First-principles data

Task: estimate the r²SCAN result for VW₃Cr₂ (P4/mmm).
Answer: computed band gap with SOC 0.00 eV

Task: estimate the r²SCAN + spin-orbit coupling result for C14H14N2Na2O5 (Pc).
Answer: VB spin splitting 0.00 meV and conduction-electron spin splitting 0.00 meV

Task: estimate the r²SCAN+rVV10 result for Tl₃Mg₂UTe₆ (C2/m).
Answer: volume per atom 32.1 Å^3/atom

Task: estimate the r²SCAN result for Ag2CuInSe4 (I-42m).
Answer: reflectivity (450 nm) 30 %, reflectivity (550 nm) 28 %, reflectivity (633 nm) 26 % and reflectivity (650 nm) 27 %

Q: What does r²SCAN+rVV10 give for C₁₈H₁₅Cl₆NO₅ (P1)?
A: The C44 is 4.2 GPa, the C55 is 11.5 GPa, the C66 is 8.1 GPa, the C14 is -0.8 GPa, the C15 is 1.0 GPa and the C16 is 2.5 GPa.

Q: What does r²SCAN give for La₂ZnPtO₆ (R3̄)?
A: The elastic shear modulus is 57.8 GPa, the Young's modulus E is 156 GPa, the Poisson ratio is 0.35, the mass per unit volume is 8.41 g/cc, the B is 168 GPa and the A_U is 0.24.

Task: estimate the r²SCAN+U result for CaCuMgF6 (C2/c).
Answer: formation energy from the elements -3.30 eV per atom

Task: estimate the r²SCAN+U result for Ag₃FeF₇ (Cmmm).
Answer: volume per atom 14.1 Å^3/atom

Task: estimate the r²SCAN result for La3NbO4S3 (Pna21).
Answer: electric field gradient (EFG) V_zz at niobium nuclei 13.6 ×10²¹ V/m², Nb quadrupolar asymmetry parameter η_Q 0.96, magnitude of e²qQ/h at the Nb site 105 MHz and highest-frequency Nb NQR line 16.2 MHz

Task: estimate the r²SCAN result for Hf₃PdPt₂In₂Al (Amm2).
Answer: Hf 5d partial density of states at the Fermi level per eV per Hf atom 0.36, Pd 4d partial density of states at the Fermi level per eV per Pd atom 0.070, Pt 5d partial density of states at the Fermi level per eV per Pt atom 0.13, In 5s partial density of states at the Fermi level per eV per In atom 0.018, In 5p partial density of states at the Fermi level per eV per In atom 0.11 and Al 3p partial density of states at the Fermi level per eV per Al atom 0.097

Task: estimate the r²SCAN result for Hf₄InGe₇ (I4̄m2).
Answer: Fermi-level density of states 0.24 per eV per atom

Task: estimate the r²SCAN result for Zr₂N (I4₁/amd) (remark: metallic, and in good metals electrons carry most of the heat).
Answer: Wiedemann–Franz electronic thermal conductivity at room temperature 16 W/mK, K/G 1.84, longitudinal wave speed c_L 6.64 km/s, S-wave velocity V_S 3.73 km/s, Debye velocity 4.15 km/s, Debye temperature 486 K and κ_ph,min 1.2 W/mK

Task: estimate the r²SCAN result for MoCrIr₂ (P4/mmm).
Answer: ρ × λ (worst axis) 11.4 ×10⁻¹⁶ Ω m²

Task: estimate the r²SCAN+U result for Ag₄PuF₁₀ (I4/m).
Answer: ρ × λ (worst axis) 151 ×10⁻¹⁶ Ω m² and degree of spin polarization of the current 100 %

Q: What does r²SCAN shifted to the HSE06 gap + spin-orbit coupling give for BaBiBS4 (P21/m)?
A: The refractive index at 589 nm nearly normal to the ab plane is 3.13, the refractive index along the b axis at 589 nm is 3.34 and the refractive index at 589 nm for light polarized at 3° to a is 3.35.

Q: What does r²SCAN give for Np2O5 (C2/c)?
A: The formation energy from the elements is -3.32 eV per atom.
Measurements on it find a formation enthalpy of -2163 kJ/mol (at 298 K).

Q: What does r²SCAN give for Cm₂O₂Se (P3̄m1)?
A: The Cm 6d orbital occupancy per atom is 1.4, the centre of the filled Cm 6d band with respect to the valence band maximum is -3.33 eV, the Cm 5f orbital occupancy per atom is 7.1, the centre of the filled Cm 5f band with respect to the valence band maximum is -1.81 eV, the 2p orbital population per O atom (occupied states) is 4.8 and the centroid of the occupied O 2p PDOS (E_VBM = 0) is -3.39 eV.

Q: What does r²SCAN give for Ba₂Au₄Sn₃Sb (P4̄m2)?
A: The volume per atom is 26.5 Å^3/atom.

Q: What does r²SCAN give for Sc₃Zn₄Ge₄ (C2/m)?
A: The imaginary part of the dielectric constant due to interband transitions at 0.5 eV is 56, the imaginary part of the dielectric constant due to interband transitions at 0.75 eV is 43, the imaginary part of the dielectric constant due to interband transitions at 1 eV is 36, the imaginary part of the dielectric constant due to interband transitions at 1.25 eV is 33, the imaginary part of the dielectric constant due to interband transitions at 1.5 eV is 26 and the imaginary part of the dielectric constant due to interband transitions at 2 eV is 21.

Q: What does r²SCAN give for NbMoC (Fdd2)?
A: The real part of the dielectric constant at a wavelength of 633 nm is 4.6 and the ε_2 at 633 nm is 24.

Task: estimate the r²SCAN + spin-orbit coupling result for SnO2 (Pnma).
Answer: VB spin splitting 0.00 meV, coefficient α of the SOC-induced valence-band spin splitting 0.00 eV Å, conduction-electron spin splitting 0.00 meV and spin-splitting strength α in the conduction band 0.00 eV Å

Q: What does r²SCAN give for ZnNiOS (P63mc)?
A: The C11 is 172 GPa, the C12 is 74.4 GPa, the C13 is 77.8 GPa, the C33 is 227 GPa and the C44 is 35.2 GPa.

Q: What does r²SCAN give for MoPd₂Pt₃ (Cmmm)?
A: The average imaginary part of the interband relative permittivity (800–2500 nm) is 69.

Q: What does r²SCAN give for ordered CaPt₂Ge₁.₅Si₀.₅ (P4̄m2)?
A: The colour parameter L* is 82, the a* value is 0.00, the colour coordinate b* is 14 and the CIE 1976 a,b chroma is 14.